Calculated properties

## RaAgSH (P4/nmm, no. 129)
DFT (PBEsol) results
electron effective mass m*: 0.22 mₑ

## Zr4Ag3Au5 (I4mm, no. 107)
MACE-MPA-0 (machine-learned potential) results
Hill-averaged shear modulus GH: 27.14 GPa
modulus of elasticity (Hill average): 75.19 GPa
single-crystal elastic constant C11: 176.8 GPa
single-crystal elastic constant C12: 50.87 GPa
single-crystal elastic constant C13: 96.81 GPa
single-crystal elastic constant C33: 142.2 GPa

## Cs3RbOI2 (Immm, no. 71), on the lattice of Cs3RbOBr2
hybrid DFT (HSE06) results
average nearest-neighbor distance: 3.071 Å
average of the 9 shortest interatomic distances from the I site: 3.916 Å

## YSc4GaN6 (P2/m)
DFT (PBEsol) results
E_f: -1.66 eV/atom

## YLuH2O2S2 (Pm, no. 6), +2.4% biaxial strain in the (001) plane, other dimensions held
DSH results
computed band-gap energy: 4.57 eV

## HfTiCo2B6 (C2/m, no. 12), at 10 GPa
r²SCAN+SOC results
near-Fermi-level density of states (DOS, window half-width ≈ 0.4 eV): 0.219 states/eV per atom

## In2Ga3AlAs6 (C222), +1.5% biaxial strain in the (001) plane
DFT (r2SCAN) results
volume: 25.0 Å^3/atom

## Sr2Zr3O8 (C2/m, no. 12)
hybrid DFT (HSE06) results
electron effective mass m*: 1.22 mₑ

## HfZr2PtAu2Al3 (Amm2)
DFT (r2SCAN) results
volume: 18.1 Å^3/atom

## La3AsS3 (P21/m, no. 11), +0.8% uniaxial strain along [001]
hybrid DFT (HSE06) results
longest La bond length in the first coordination shell: 3.182 Å
strain averaged over the two transverse directions: -0.214 %

## Ti2WMoC4 (C2/m, no. 12)
DFT (PBEsol) results
volume: 10.0 Å^3/atom

## stannous telluride (SnTe) (P63/mmc, no. 194), on the lattice of PbTe
DFT (PBEsol) results
single-crystal elastic constant C13: 27.38 GPa
single-crystal elastic constant C33: 64.25 GPa
single-crystal elastic constant C44: 30.37 GPa
Hill-averaged Poisson ratio: 0.261
aggregate compressional wave velocity VP: 3.062 km/s
S-wave velocity of the polycrystalline material: 1.742 km/s
expt.: unstrained SnTe (Fm-3m): Poisson's ratio 0.267 (isotropic average of measured elastic constants), longitudinal speed of sound 3.23 km/s (298 K), transverse speed of sound 1750 m/s (ultrasonic pulse echo)

## YZn2Al (Cmcm, no. 63)
DFT (r2SCAN) results
near-Fermi-level density of states (DOS, window half-width ≈ 0.2 eV): 0.291 states/eV per atom

## MnGeO2 (Cmc21, no. 36), -1% biaxial strain in the (010) plane
LDA+U results
magnetic moment: 0.00 μB per atom

## CH3N3O2S (P-1, no. 2)
SevenNet-0+D3(BJ) (machine-learned potential) results
remark: doubtful: it relaxed to a cell whose proportions differ from the given one's by over 8%
E_f: -0.30 eV/atom

## Cd5Zn2Se7 (R3m), +1.5% biaxial strain in the (0001) plane, other dimensions held
hybrid DFT (HSE06) results
computed band-gap energy: 1.54 eV

## copper monoxide (CuO) (P3m1, no. 156)
PBEsol+DMFT results
largest screened d-shell local moment in the paramagnetic phase: 0.938 μB
maximum instantaneous local moment of a d shell: 0.973 μB

## CdZn4SeTe4 (Cm, no. 8)
DFT (PBEsol) results
remark: doubtful: it relaxed to a cell whose proportions differ from the given one's by over 8%
E_f: -0.41 eV/atom

## BaSrCa2As2O (I4mm, no. 107)
DFT (r2SCAN) results
volume: 25.9 Å^3/atom

## CaRhPdGe2 (I-4m2, no. 119)
DFT (r2SCAN) results
bulk modulus B0: 104 GPa

## BaPbGe2O6 (Fm-3m, no. 225), on the lattice of SrPbGe2O6
DFT (r2SCAN) results
bulk modulus B0: 223 GPa

## MgY2 (I4/mmm, no. 139), +0.75% biaxial strain in the (100) plane
MEAM (force field) results
E_strain: 0.585 meV per atom
average in-plane stress (tensile positive): 0.431 GPa

## ZrPdSi3 (P2/m, no. 10)
hybrid DFT (HSE06) results
near-Fermi-level density of states (DOS, window half-width ≈ 0.2 eV): 0.190 states/eV per atom

## IrPd2Ge4 (P-1, no. 2)
DFT-LDA results
remark: doubtful: it includes the strain energy of another functional's geometry
E_f: -0.29 eV/atom